delafossite silver aluminum oxide (R-3m) was studied in SCAN+rVV10, where its computed min. direct gap equals 3.212 eV. CaAl2Si2-type BaCd2As2 (at a pressure of 1 GPa) was studied in HSE06 hybrid DFT, where its computed min. direct gap equals 1.018 eV. When BaCd2As2 (P-3m1) at ambient pressure is measured, the band gap is 0.73 eV (powder, photoluminescence). Within HSE06+D3(BJ), triclinic BiSe2S3F (P1) is found to have a computed min. direct gap of 1.187 eV. rhombohedral Lu6TeO12 (R-3) (cell parameters taken from Y6TeO12) was studied in HSEsol, where its computed min. direct gap equals 4.687 eV. monoclinic MgAuGaSe3 (Cm) was studied in HSE06 hybrid DFT, where its computed min. direct gap equals 0.687 eV. Within DFT-LDA, AgBSe2 (I-42d) is found to have a computed min. direct gap of 1.864 eV. Within HSE06 hybrid DFT, trigonal Hg2Cd4S3Se3 (P3m1) is found to have a computed min. direct gap of 0.956 eV. Within DD-r2SCANH, SrTaNO2 (P4mm) is found to have a computed min. direct gap of 3.193 eV. As measured, SrTaNO2 (perovskite, I4/mcm) has an optical gap of 2.1 eV (powder, 298 K, diffuse reflectance onset). Within BEEF-vdW, tetragonal InGa2AlAs4 (I-42m) is found to have a computed min. direct gap of 0.216 eV. rhombohedral Bi3SbSe2Te4 (R3m) was studied in HSE06+D3(BJ), where its computed min. direct gap equals 0.645 eV and its directionally averaged hole effective mass (harmonic mean) equals 0.099 m_0. Within HSE06 hybrid DFT, triclinic ZnTaVO6 (P1) ((001) biaxial strain, ε = +3%) is found to have a computed min. direct gap of 4.078 eV. Ca2ZnO3 (Immm) was studied in HSE06 hybrid DFT, where its computed min. direct gap equals 4.607 eV. Within WC, monoclinic Pb5SnTe6 (C2/m) ((100) biaxial strain, ε = +2.25%) is found to have a computed min. direct gap of 0.379 eV. trigonal Sc2InGaO6 (P-3m1) (uniaxial strain ∥ [0001]: -1%) was studied in HSE06 hybrid DFT, where its computed min. direct gap equals 3.750 eV, its energy relative to the unstrained structure equals 0.965 meV/atom and its axial stress under uniaxial loading (tensile positive) equals -2.484 GPa. Within DFT-LDA, rhombohedral YZnAsS (R-3m) (remark: doubtful: the gap is so narrow that the bands may be crossed or inverted) is found to have a computed min. direct gap of 0.171 eV. cubic Li4Cl3Br (Pm-3m) ((001) biaxial strain, ε = +1.2%) was studied in HSE06 hybrid DFT, where its computed min. direct gap equals 7.194 eV, its energy relative to the unstrained structure equals 0.842 meV/atom and its mean biaxial stress (tension positive) equals 0.615 GPa. Within DFT-LDA, HP1-silicon(IV) sulfide (at a pressure of 4 GPa) is found to have a computed min. direct gap of 1.902 eV. Within GW (G₀W₀@r2SCAN), trigonal RbPbTlBr6 (P312) is found to have a computed min. direct gap of 3.625 eV. Within HSE06 hybrid DFT, Ba2Bi2O2S3 (C2/m) (-2.25% biaxial strain in the (100) plane) is found to have a computed min. direct gap of 2.447 eV. Within DFT (PBEsol), monoclinic Ag3As11 (Cm) is found to have a computed min. direct gap of 0.522 eV. cubic RhBiSe (P2_13) (at a pressure of 10 GPa) was studied in r2SCAN meta-GGA, where its computed min. direct gap equals 0.885 eV. Within HSE06 hybrid DFT, zinc-blende aluminium nitride ((001) biaxial strain, ε = +3%) is found to have a computed min. direct gap of 5.144 eV. When AlN (F-43m) is measured, the smallest direct gap is 5.93 eV (film, spectroscopic ellipsometry). trigonal Tl2Ga2S3Te (P3m1) was studied in GW (G₀W₀@PBE), where its computed min. direct gap equals 0.415 eV. Within GW (G₀W₀@r2SCAN), Cs2Cd2SSe2 (C2/m) is found to have a computed min. direct gap of 2.676 eV.